{"formula": "θ-CuAl2", "sg": "I4/mcm", "experiment": "shear modulus 41.4 GPa (4.2 K, ultrasonic pulse-echo), Young's modulus 105 GPa (body-centred tetragonal)", "xc": "DFT (r2SCAN)", "shear modulus [GPa]": 43, "Young's modulus [GPa]": 114}
{"formula": "rhombohedral Pd20Te7", "sg": "#148", "xc": "r2SCAN+rVV10", "shear modulus [GPa]": 24, "Young's modulus [GPa]": 69}
{"formula": "monoclinic Fe5Ga2Mn5", "sg": "#12", "xc": "DFT (r2SCAN)", "shear modulus [GPa]": 55, "Young's modulus [GPa]": 144}
{"formula": "orthorhombic ordered Hg0.25Zn0.75Se", "sg": "#31", "xc": "r2SCAN+rVV10", "shear modulus [GPa]": 24, "Young's modulus [GPa]": 64}
{"formula": "orthorhombic Pt15Se16Tc", "sg": "#69", "xc": "DFT (r2SCAN)", "shear modulus [GPa]": 23, "Young's modulus [GPa]": 65}
{"formula": "monoclinic AlBi2BrS4", "sg": "#12", "xc": "r2SCAN+D4", "shear modulus [GPa]": 23, "Young's modulus [GPa]": 56}
{"formula": "orthorhombic GaOZr3", "sg": "#63", "xc": "DFT-LDA", "shear modulus [GPa]": 82, "Young's modulus [GPa]": 210}
{"formula": "rhombohedral Cd2P2Se6", "sg": "#148", "xc": "r2SCAN+rVV10", "shear modulus [GPa]": 16, "Young's modulus [GPa]": 41}
{"formula": "Zr5Sb3Se", "sg": "P63/mcm", "xc": "r2SCAN+rVV10", "shear modulus [GPa]": 53, "Young's modulus [GPa]": 139}
{"formula": "tetragonal CCaMn", "sg": "#134", "xc": "r2SCAN+rVV10", "shear modulus [GPa]": 46, "Young's modulus [GPa]": 114}
{"formula": "Pt2Sn3", "sg": "P63/mmc", "xc": "r2SCAN+rVV10", "shear modulus [GPa]": 37, "Young's modulus [GPa]": 101}
{"formula": "rhombohedral C3Mg2Ti5", "sg": "#166", "xc": "DFT (r2SCAN)", "shear modulus [GPa]": 60, "Young's modulus [GPa]": 153}
{"formula": "orthorhombic LiO15Ta6", "sg": "#26", "xc": "DFT (r2SCAN)", "shear modulus [GPa]": 81, "Young's modulus [GPa]": 211}
{"formula": "orthorhombic GaO7SbY2", "sg": "#74", "xc": "DFT (r2SCAN)", "shear modulus [GPa]": 104, "Young's modulus [GPa]": 265}
{"formula": "Cu3Si", "sg": "P63/mmc", "xc": "DFT (r2SCAN)", "shear modulus [GPa]": 62, "Young's modulus [GPa]": 166}
{"formula": "TiCo4Ge3", "sg": "P4/mmm", "xc": "DFT (r2SCAN)", "shear modulus [GPa]": 58, "Young's modulus [GPa]": 158}